Computed values

According to GGA-PBEsol, Mn₅Co₄Pd (space group P4/m) has a crystallographic density D_x of 8.700 g/cm^3, an avg. NN distance r_NN of 2.437 Å, a cell parameter a of 6.418 Å, a lattice parameter c of 2.859 Å and a first-shell ⟨d⟩ at the Mn site of 2.632 Å.
At the r²SCAN level, Pb₂SeTe (space group R-3m) shows a crystallographic density D_x of 8.035 g/cm^3, an avg. NN distance r_NN of 3.145 Å, a cell parameter a of 4.495 Å, a lattice parameter c of 22.00 Å and a mean distance between the lead site and the 6 closest atoms of 3.179 Å.
At the GGA-PBE level, CsSnBrCl₂ perovskite (space group P4/mmm) shows a crystallographic density D_x of 3.577 g/cm^3, an avg. NN distance r_NN of 3.070 Å, a cell parameter a of 5.611 Å, a lattice parameter c of 5.935 Å and a mean distance between the tin site and the 6 closest atoms of 2.859 Å.
According to r²SCAN, TiZr₃O₈ (space group I4/mmm) has a crystallographic density D_x of 5.894 g/cm^3, an avg. NN distance r_NN of 2.145 Å, a cell parameter a of 5.023 Å, a lattice parameter c of 10.04 Å and a mean distance between the titanium site and the 8 closest atoms of 2.130 Å.
According to GGA-PBE, MoMnN (space group P2/c) has a crystallographic density D_x of 8.276 g/cm^3, an avg. NN distance r_NN of 2.017 Å, a cell parameter a of 4.938 Å, a b-axis length of 5.712 Å, a lattice parameter c of 4.900 Å and a β (conventional cell) of 106.8 degrees.
At the PBE+D3(BJ) level, WMoS₄ (space group P-6m2) shows a crystallographic density D_x of 6.513 g/cm^3, an avg. NN distance r_NN of 2.403 Å, a cell parameter a of 3.151 Å, a lattice parameter c of 12.10 Å and a mean distance between the sulfur site and the 3 closest atoms of 2.403 Å.
At the GGA-PBEsol level, Zr2MoN3 (space group I4/mmm) shows a crystallographic density D_x of 7.915 g/cm^3, an avg. NN distance r_NN of 2.186 Å, a cell parameter a of 3.161 Å, a lattice parameter c of 13.46 Å and a mean distance between the molybdenum site and the 6 closest atoms of 2.248 Å.
At the GGA-PBEsol level, RbKAs₂F₁₂ (space group P-1) shows a crystallographic density D_x of 3.435 g/cm^3, an avg. NN distance r_NN of 1.902 Å, a cell parameter a of 5.000 Å, a b-axis length of 5.003 Å, a lattice parameter c of 10.03 Å and a mean distance between the rubidium site and the 12 closest atoms of 3.030 Å.
At the r²SCAN level, Ag₃Zn₃Pb₂ (space group Pmm2) shows a crystallographic density D_x of 9.639 g/cm^3, an avg. NN distance r_NN of 2.787 Å, a cell parameter a of 4.443 Å, a b-axis length of 5.719 Å, a lattice parameter c of 6.334 Å and a mean distance between the lead site and the 12 closest atoms of 3.261 Å.
At the r²SCAN level, Zr₂SiGeTe₈ (space group Pmmm) shows a crystallographic density D_x of 5.675 g/cm^3, an avg. NN distance r_NN of 2.801 Å, a cell parameter a of 4.060 Å, a b-axis length of 9.648 Å, a lattice parameter c of 9.742 Å and a mean distance between the zirconium site and the 6 closest atoms of 2.856 Å.
At the DFT-LDA level, RuCoGa₂ (space group P4/mmm) shows a crystallographic density D_x of 10.18 g/cm^3, an avg. NN distance r_NN of 2.496 Å, a cell parameter a of 2.910 Å, a lattice parameter c of 5.766 Å and a mean distance between the cobalt site and the 14 closest atoms of 2.660 Å.
At the GGA-PBE level, O'3-NaNiO₂ (space group C2/m) (remark: not the ground state) shows a crystallographic density D_x of 4.608 g/cm^3, an avg. NN distance r_NN of 2.024 Å, a cell parameter a of 5.466 Å, a b-axis length of 2.865 Å, a lattice parameter c of 5.611 Å and a β (conventional cell) of 111.2 degrees. Measurements on it find a density of 4.72 g/cm³ (monoclinic low-temperature form) and a = 5.321, b = 2.844, c = 5.582 Å (powder diffraction, on the paper's own axes).
At the DFT-LDA level, face-centered cubic Pt shows a crystallographic density D_x of 22.04 g/cm^3, an avg. NN distance r_NN of 2.750 Å, a cell parameter a of 3.889 Å and a mean distance between the platinum site and the 12 closest atoms of 2.750 Å. When it is measured, the density is 21450 kg/m³ (cubic, 293 K) and a = 3.916 Å (fcc, 293 K).
At the GGA-PBEsol level, PtCoAl₂ (space group P4/mmm) shows a crystallographic density D_x of 9.960 g/cm^3, an avg. NN distance r_NN of 2.522 Å, a cell parameter a of 2.968 Å, a lattice parameter c of 5.829 Å and a mean distance between the platinum site and the 8 closest atoms of 2.628 Å.
According to GGA-PBEsol, HfTiO₄ (space group P4/mmm) has a crystallographic density D_x of 8.144 g/cm^3, an avg. NN distance r_NN of 2.112 Å, a cell parameter a of 3.472 Å, a lattice parameter c of 4.911 Å and a mean distance between the titanium site and the 8 closest atoms of 2.105 Å. In experiments on HfTiO4 (Pbcn), the density is 7.21 g/cm³.
At the GGA-PBE level, rhombohedral Sb (space group R-3m) shows a crystallographic density D_x of 6.375 g/cm^3, an avg. NN distance r_NN of 2.951 Å, a cell parameter a of 4.378 Å, a lattice parameter c of 11.46 Å and a mean distance between the antimony site and the 3 closest atoms of 2.951 Å. In experiments on Sb (R-3m), the density is 6.697 g/cm³ (α, 298 K) and a = 4.299, c = 11.25 Å (trigonal, hexagonal axes).
According to GGA-PBEsol, Ge₂HfN₄ (space group Cc) has a crystallographic density D_x of 7.705 g/cm^3, an avg. NN distance r_NN of 1.858 Å, a cell parameter a of 6.431 Å, a b-axis length of 9.906 Å, a lattice parameter c of 5.849 Å and a β (conventional cell) of 118.5 degrees.
At the r²SCAN level, TiW7 (space group P2/m) shows a crystallographic density D_x of 17.40 g/cm^3, an avg. NN distance r_NN of 2.730 Å, a cell parameter a of 2.766 Å, a b-axis length of 8.933 Å, a lattice parameter c of 5.238 Å and a β (conventional cell) of 100.1 degrees.
According to GGA-PBEsol, eta-Cu₂In has a crystallographic density D_x of 9.123 g/cm^3, an avg. NN distance r_NN of 2.569 Å, a cell parameter a of 4.397 Å, a lattice parameter c of 5.261 Å and a first-shell ⟨d⟩ at the Cu site of 2.784 Å. Experimentally, it has a = 4.29 Å (NiAs type, room-temperature phase).
According to GGA-PBE, vacancy-ordered double perovskite Rb₂SnCl₆ (space group Fm-3m) has a crystallographic density D_x of 2.928 g/cm^3, an avg. NN distance r_NN of 2.745 Å, a cell parameter a of 10.45 Å and a mean distance between the rubidium site and the 12 closest atoms of 3.696 Å. When it is measured, a = 10.12 Å (K2PtCl6 type (J11)).
According to GGA-PBE, Co₃PtTe₄ (space group P2/m) has a crystallographic density D_x of 9.704 g/cm^3, an avg. NN distance r_NN of 2.626 Å, a cell parameter a of 5.393 Å, a b-axis length of 3.992 Å, a lattice parameter c of 7.016 Å and a β (conventional cell) of 91.46 degrees.
According to GGA-PBEsol, GaAl3O6 (space group R32) has a crystallographic density D_x of 4.622 g/cm^3, an avg. NN distance r_NN of 1.880 Å, a cell parameter a of 4.835 Å and a lattice parameter c of 26.27 Å.
According to GGA-PBEsol, MnZnS2 (space group P-6m2) has a crystallographic density D_x of 3.944 g/cm^3, an avg. NN distance r_NN of 2.363 Å, a cell parameter a of 4.093 Å, a lattice parameter c of 5.352 Å and a mean distance between the sulfur site and the 5 closest atoms of 2.488 Å.
At the GGA-PBE level, GaSbSeTe₂ (space group Imm2) shows a crystallographic density D_x of 6.227 g/cm^3, an avg. NN distance r_NN of 2.964 Å, a cell parameter a of 4.284 Å, a b-axis length of 6.028 Å, a lattice parameter c of 21.71 Å and a mean distance between the gallium site and the 6 closest atoms of 2.996 Å.
According to r2SCAN+D3(BJ), MgHg₂SnO₅ (space group P3m1) has a crystallographic density D_x of 8.480 g/cm^3, an avg. NN distance r_NN of 2.172 Å, a cell parameter a of 3.240 Å, a lattice parameter c of 13.45 Å and a mean distance between the magnesium site and the 6 closest atoms of 2.172 Å.
At the rev-vdW-DF2 level, Ta2Si4C3Ge3 (space group P3m1) shows a crystallographic density D_x of 6.948 g/cm^3, an avg. NN distance r_NN of 2.105 Å, a cell parameter a of 3.088 Å, a lattice parameter c of 21.08 Å and a first-shell ⟨d⟩ at the Ta site of 2.865 Å.
According to GGA-PBEsol, otavite (CdCO3) (space group R-3c) has a crystallographic density D_x of 4.983 g/cm^3, an avg. NN distance r_NN of 1.495 Å, a cell parameter a of 4.960 Å, a lattice parameter c of 16.18 Å and a mean distance between the cadmium site and the 6 closest atoms of 2.296 Å. As measured, it has a density of 5.0265 g/cm³ (calcite type (otavite), 299 K, X-ray diffraction) and a = 4.92, c = 16.295 Å (powder XRD).
According to r2SCAN+D3(BJ), GeSiSb₂Cl₂ (space group Pmm2) has a crystallographic density D_x of 3.887 g/cm^3, an avg. NN distance r_NN of 2.443 Å, a cell parameter a of 3.888 Å, a b-axis length of 3.968 Å, a lattice parameter c of 11.50 Å and a mean distance between the antimony site and the 2 closest atoms of 2.577 Å.
According to DFT-LDA, Pb₂SnHfO₆ (space group P4/mmm) has a crystallographic density D_x of 10.06 g/cm^3, an avg. NN distance r_NN of 2.183 Å, a cell parameter a of 4.067 Å, a lattice parameter c of 8.055 Å and a mean distance between the hafnium site and the 6 closest atoms of 2.035 Å.
At the GGA-PBE level, Na₂AgSn (space group P6₃/mmc) shows a crystallographic density D_x of 4.248 g/cm^3, an avg. NN distance r_NN of 3.050 Å, a cell parameter a of 4.854 Å, a lattice parameter c of 10.44 Å and a mean distance between the silver site and the 3 closest atoms of 2.802 Å.
At the GGA-PBE level, Co₃PtSiGe (space group Pm) shows a crystallographic density D_x of 10.65 g/cm^3, an avg. NN distance r_NN of 2.362 Å, a cell parameter a of 5.207 Å, a b-axis length of 3.817 Å, a lattice parameter c of 7.413 Å and a β (conventional cell) of 90.25 degrees.
At the GGA-PBEsol level, GaAlAs2 (space group P3m1) shows a crystallographic density D_x of 4.484 g/cm^3, an avg. NN distance r_NN of 2.454 Å, a cell parameter a of 4.000 Å, a lattice parameter c of 6.587 Å and a mean distance between the arsenic site and the 4 closest atoms of 2.457 Å.